Calculated properties

When Mg2CdZnO4 (Amm2) is calculated with GGA-PBE, the formation energy is -1.87 eV per atom. We ran GGA-PBEsol on Pb2SeTe (R-3m) and found that its formation energy is -0.45 eV per atom. We ran revPBE on Ba2WTeO8 (I-4) (remark: doubtful: it includes the strain energy of another functional's geometry) and found that its formation energy is -2.05 eV per atom. We ran LDA on SnPt2S3Se3 (Cm) and found that its formation energy is -0.48 eV per atom. When alpha-WO3 (P4/ncc) is calculated with vdW-DF-cx (remark: doubtful: it includes the strain energy of another functional's geometry), the formation energy is -2.28 eV per atom. As measured, WO3 (monoclinic, P21/c) has a formation enthalpy of -842.7 kJ/mol (298 K). When rocksalt ScN (Fm-3m) is calculated with LDA (remark: doubtful: it includes the strain energy of another functional's geometry), the formation energy is -2.33 eV per atom. In experiments on ScN (Fm-3m), the formation enthalpy is -75 kcal/mol, or -1.63 eV/atom (298 K). We ran PBEsol+D3(BJ) on NaAgO2 (C2/m) (remark: doubtful: it includes the strain energy of another functional's geometry) and found that its formation energy is -0.77 eV per atom. When a 2D sheet of BiSbSe3 (R3m) (1L) is calculated with r²SCAN+rVV10 (remark: doubtful: it includes the strain energy of another functional's geometry), the formation energy is -0.30 eV per atom. We ran r²SCAN on a 2D sheet of TaVO5 (P21/m) (1L) (remark: doubtful: it includes the strain energy of another functional's geometry) and found that its formation energy is -2.70 eV per atom. We ran SevenNet-l3i5+D3(BJ) (machine-learned potential) on β-Ga2O3 and found that its formation energy is -1.92 eV per atom. Experiment gives it a formation enthalpy of -2.2576 eV/atom (monoclinic, 298 K). We ran MACE-MPA-0 (machine-learned potential) on Ti3VCo8Sn4 (Pm-3m) and found that its formation energy is -0.29 eV per atom. When rhombohedral Bi2Se3 (R-3m) is calculated with PET-OMat-S+D3(BJ) (machine-learned potential), the formation energy is -0.39 eV per atom. When Bi2Se3 (R-3m) is measured, the formation enthalpy is -139 kJ/mol (at 298 K, by electromotive force measurements). We ran SCAN on Si4GeC3 (P-43m) and found that its formation energy is 0.17 eV per atom. We ran RPBE on HfTiGeSi3 (C2) (remark: doubtful: it includes the strain energy of another functional's geometry) and found that its formation energy is -0.41 eV per atom. We ran MACE-MPA-0 (machine-learned potential) on wurtzite InAs (P63mc) and found that its formation energy is -0.26 eV per atom. Measurements on InAs (ZnS type, F-43m) find a formation enthalpy of -57.7 kJ/mol (298 K). When Mg2SnGeO6 (R3) is calculated with GGA-PBEsol, the formation energy is -2.20 eV per atom. We ran PBE+D3(BJ) on Ge2SnSiO8 (P1) and found that its formation energy is -1.81 eV per atom. We ran r²SCAN on BaSrNb6O12 (R3m) and found that its formation energy is -2.41 eV per atom. We ran r²SCAN on SnGeSi6O16 (C2) (remark: doubtful: it includes the strain energy of another functional's geometry) and found that its formation energy is -2.59 eV per atom. We ran GGA-PBE on Co2C (Pnnm) (remark: doubtful: it includes the strain energy of another functional's geometry) and found that its formation energy is 0.12 eV per atom. Experimentally, it has a formation enthalpy of 16.7 kJ/mol (298 K). We ran PBE+D3(BJ) on K8LiAlP4 (C2/m) (remark: doubtful: it includes the strain energy of another functional's geometry) and found that its formation energy is -0.34 eV per atom. When MgCdZn4O6 (Cm) is calculated with LDA, the formation energy is -1.72 eV per atom. We ran r²SCAN on Sr3MgIrO6 (R-3c) (remark: doubtful: it includes the strain energy of another functional's geometry) and found that its formation energy is -2.48 eV per atom. When a sheet of α-AgF2 (Pbca) (1 layer) is calculated with LDA, the formation energy is -1.07 eV per atom.